First-principles data

Q: What does DFT-HSE06 give for SnPbSi3Ge5 [P1]?
A: The calculated Eg (direct) is 0.984 eV.

Q: What does DFT (LDA) give for SnSb2Te4 [R-3m] (+1.6% biaxial strain in the (0001) plane, other dimensions held) (remark: doubtful: the gap is so narrow that the bands may be crossed or inverted)?
A: The calculated Eg (direct) is 0.090 eV.

Q: What does DFT-HSE06 give for YP [F-43m]?
A: The calculated Eg (direct) is 2.365 eV.
Experiment gives YP (Fm-3m) a band gap of 1.0 eV.

Q: What does HSE06@PBE give for MgZrO3 [Amm2]?
A: The calculated Eg (direct) is 3.930 eV.

Task: estimate the HSE06@PBE result for ordered InTe0.75S0.25 [Cmmm] (+1.6% biaxial strain in the (001) plane, other dimensions held).
Answer: calculated Eg (direct) 0.659 eV

Task: estimate the GW (G0W0@PBE) result for Ba2LaSbO6 [R-3] (+2% biaxial strain in the (0001) plane).
Answer: calculated Eg (direct) 5.356 eV

Q: What does DFT-HSE06 give for SrTi2SnO6 [P4/mmm] (at 4.5 GPa)?
A: The calculated Eg (direct) is 2.643 eV.

Q: What does HSE06@PBE give for t-HfO2 (-1.2% biaxial strain in the (001) plane)?
A: The calculated Eg (direct) is 6.591 eV.
In the lab, unstrained HfO2 (phase not stated) shows a smallest direct gap of 5.9 eV.

Q: What does DFT-PBEsol give for a sheet of Al6TeSe3S2?
A: The calculated Eg (direct) is 1.944 eV.

Task: estimate the DFT-PBEsol result for CdHgS2 [Cm] (-0.5% uniaxial strain along [100]).
Answer: calculated Eg (direct) 0.243 eV

Q: What does DFT-PBE give for GaAl2N3 [P3m1] (P3m1 order with 33% unlike pairs)?
A: The calculated Eg (direct) is 3.291 eV.
When GaAl2N3 (alloy, P63mc) is measured, the band gap is 4.87 eV (film, optical transmittance and reflectance).

Task: estimate the GW (G0W0@PBE) result for Ga2AlAs3 [P3m1] (+0.8% biaxial strain in the (0001) plane).
Answer: calculated Eg (direct) 1.035 eV

Q: What does DFT-HSE06 give for HgZn4Se4Te [Imm2] (-1.2% biaxial strain in the (001) plane)?
A: The calculated Eg (direct) is 1.286 eV.

Q: What does GW (G0W0@PBEsol) give for HgZn2SeTe2 [P3m1] (+4.5% biaxial strain in the (10-10) plane) (remark: doubtful: the gap is so narrow that the bands may be crossed or inverted)?
A: The calculated Eg (direct) is 0.120 eV.

Task: estimate the PBE0 result for ordered Mg0.5Zn0.5O [Cm] (at 3 GPa).
Answer: calculated Eg (direct) 4.457 eV
When Mg0.5Zn0.5O (alloy, P63mc) is measured, the band gap is 4.5 eV (film).

Q: What does DFT-PBEsol give for LiInO2 [R-3m] (-0.75% uniaxial strain along [0001])?
A: The calculated Eg (direct) is 2.523 eV.